According to HISS, PbC2N2S2 (space group C2/c) has a theoretical widest DOS gap near the Fermi level EF of 3.898 eV and a theoretical occupied-unoccupied gap of 3.898 eV. According to DD-RSH-CAM, a neutral S vacancy (next to 1 Cu, 1 Ga and 2 Mn) in CuMnGaS3 (space group P1) (calculated in a cell of 36 atoms) has a theoretical widest DOS gap near the Fermi level EF of 1.778 eV, a theoretical occupied-unoccupied gap of 1.778 eV, a cell spin magnetic moment of 0.000 μB and a largest local magnetic moment (spin contribution) of 4.521 μB. Measurements on ZnTe (F-43m) find a band gap of 2.39 eV (2 K). According to BEEF-vdW, ZnTe (space group P6422) has a theoretical widest DOS gap near the Fermi level EF of 0.475 eV and a theoretical occupied-unoccupied gap of 0.475 eV. At the SOGGA level, a neutral Ba vacancy (8-fold site) in Ba6Ni5O15 (space group R32) (calculated in a cell of 26 atoms) (remark: doubtful) shows a theoretical widest DOS gap near the Fermi level EF of 0.208 eV. According to r2SCAN, a neutral Bi antisite on the La site in LaBiO3 (space group R-3) (calculated in a cell of 30 atoms) has a theoretical widest DOS gap near the Fermi level EF of 2.856 eV and a theoretical occupied-unoccupied gap of 2.856 eV. At the PBEsol level, a neutral Se-on-Pb antisite in Li2PbGeS3Se (space group Cm) (32-atom cell) shows a theoretical widest DOS gap near the Fermi level EF of 1.364 eV and a theoretical occupied-unoccupied gap of 1.364 eV. According to HSE06, RbAg3Te2 (space group P-3m1) has a theoretical widest DOS gap near the Fermi level EF of 2.390 eV and a theoretical occupied-unoccupied gap of 2.390 eV. According to HSE06, a neutral Ga interstitial in In2Ga2AlN5 (space group Cm) (30-atom cell) has a theoretical widest DOS gap near the Fermi level EF of 1.072 eV and a theoretical occupied-unoccupied gap of 0.000 eV. In the lab, KMnCl3 (α, Pnma) shows an ordered moment of 4.6 μB (for Mn). According to HSE06, KMnCl3 (space group P21/m) (remark: not the ground state) has a theoretical widest DOS gap near the Fermi level EF of 4.910 eV, a theoretical occupied-unoccupied gap of 4.910 eV and a largest local magnetic moment (spin contribution) of 4.494 μB. Measurements on undoped SnSe2 (P-3m1) find a band gap of 1.02 eV. At the B3LYP level, Pd on the Sn site in 1T-SnSe2 (space group P-3m1) (1 out of 9) shows a theoretical widest DOS gap near the Fermi level EF of 1.766 eV and a theoretical occupied-unoccupied gap of 1.766 eV. At the HSE06 level, Ga7PAs4Sb2 (space group C2) shows a theoretical widest DOS gap near the Fermi level EF of 0.911 eV and a theoretical occupied-unoccupied gap of 0.911 eV. At the M05-2X level, S on the Te site (site 5 of 7) in Cd4Hg3Te7 (space group C2) (1 out of 14) shows a theoretical widest DOS gap near the Fermi level EF of 2.866 eV and a theoretical occupied-unoccupied gap of 2.866 eV. At the PBE0 level, Ag on the Li site in cation-ordered rock-salt Li3NbO4 (1 out of 12) shows a theoretical widest DOS gap near the Fermi level EF of 5.089 eV and a theoretical occupied-unoccupied gap of 5.089 eV. According to AK13, stannite-type Cu2CdSnTe4 has a theoretical widest DOS gap near the Fermi level EF of 0.383 eV and a theoretical occupied-unoccupied gap of 0.383 eV. At the optB86b-vdW level, ZrSnSe4 (space group Cmc21) shows a theoretical widest DOS gap near the Fermi level EF of 0.428 eV and a theoretical occupied-unoccupied gap of 0.428 eV. At the HSE06 level, Cd on the Sc site (site 2 of 2) in ScInGaN3 (space group P3m1) (1 out of 6) shows a theoretical widest DOS gap near the Fermi level EF of 1.711 eV, a theoretical occupied-unoccupied gap of 0.000 eV, a cell spin magnetic moment of 1 μB and a largest local magnetic moment (spin contribution) of 0.116 μB. According to HSE06, Ga9Al16Pb2P18As9 (space group Cm) (close dopant pair) has a theoretical widest DOS gap near the Fermi level EF of 1.024 eV. According to GW (G₀W₀@r²SCAN), a neutral Se vacancy (site 2 of 5) in In7GaSe5S3 (space group P3m1) (calculated in a cell of 48 atoms) has a theoretical widest DOS gap near the Fermi level EF of 1.366 eV and a theoretical occupied-unoccupied gap of 1.366 eV. At the B3PW91 level, Pb on the Fe site in KFeO2 (space group I-42d) (1 out of 8) shows a theoretical widest DOS gap near the Fermi level EF of 1.929 eV, a theoretical occupied-unoccupied gap of 1.929 eV, a cell spin magnetic moment of 4 μB and a largest local magnetic moment (spin contribution) of 3.926 μB. According to r²SCAN+SOC, a neutral Ge-on-Si antisite (site 7 of 7) in GeSi13 (space group P1) (42-atom cell) has a theoretical widest DOS gap near the Fermi level EF of 0.719 eV and a theoretical occupied-unoccupied gap of 0.719 eV. At the HSE06 level, Ga5AlAs3Sb3 (space group Cm) shows a theoretical widest DOS gap near the Fermi level EF of 0.974 eV and a theoretical occupied-unoccupied gap of 0.974 eV. At the LC-ωPBE level, Cd on the Hg site in Ag2HgSnSSe3 (space group Cm) (1 out of 4) shows a theoretical widest DOS gap near the Fermi level EF of 5.032 eV and a theoretical occupied-unoccupied gap of 5.032 eV. According to HSE06, As on the N site (7-fold site) in Li4Ca2MgSi2N6 (space group C2/m) (with 16.7% arsenic) has a theoretical widest DOS gap near the Fermi level EF of 3.278 eV and a theoretical occupied-unoccupied gap of 3.278 eV. According to HSE06, N on the O site in RaPdO2 (space group Cmcm) (1 out of 16) has a theoretical widest DOS gap near the Fermi level EF of 1.500 eV, a theoretical occupied-unoccupied gap of 1.500 eV, a cell spin magnetic moment of 1 μB and a largest local magnetic moment (spin contribution) of 0.616 μB. At the r²SCAN0 level, InAl2NP2 (space group I-4m2) shows a theoretical widest DOS gap near the Fermi level EF of 1.926 eV and a theoretical occupied-unoccupied gap of 1.926 eV. In experiments on undoped BeO (wurtzite, P63mc), the band gap is 10.6 eV. According to WC, Pt substituting for Be in BeO (space group P42/mnm) (3.12% Pt) has a theoretical widest DOS gap near the Fermi level EF of 2.755 eV and a theoretical occupied-unoccupied gap of 0.491 eV. At the HSE06 level, Br on the Cl site (site 1 of 2) in Cs2NbOCl5 (space group I4mm) (1 out of 20) shows a theoretical widest DOS gap near the Fermi level EF of 3.120 eV and a theoretical occupied-unoccupied gap of 3.120 eV. According to WC, Mn on the Cd site (next to 1 S and 3 Te) in MgCdSTe (space group R3m) (1 out of 8) has a theoretical widest DOS gap near the Fermi level EF of 0.210 eV and a theoretical occupied-unoccupied gap of 0.210 eV. When undoped MoO3 (Pnma) is measured, the band gap is 2.9 eV. At the DD-RSH-CAM level, Zn on the Mo site (site 2 of 2) in β′-MoO3 (space group P21/c) (1 out of 8) shows a theoretical widest DOS gap near the Fermi level EF of 2.993 eV, a theoretical occupied-unoccupied gap of 2.993 eV, a cell spin magnetic moment of 4 μB and a largest local magnetic moment (spin contribution) of 1.765 μB. According to AK13, Sc5In2AlN8 (space group P2/m) has a theoretical widest DOS gap near the Fermi level EF of 1.839 eV and a theoretical occupied-unoccupied gap of 1.839 eV. According to HSE06, MgCdZn2Se4 (space group P3m1) has a theoretical widest DOS gap near the Fermi level EF of 2.120 eV and a theoretical occupied-unoccupied gap of 2.120 eV. At the AM05 level, I on the Se site (site 1 of 2) in BaGa2Se4 (space group Cccm) (1 out of 16) shows a theoretical widest DOS gap near the Fermi level EF of 1.553 eV and a theoretical occupied-unoccupied gap of 0.000 eV.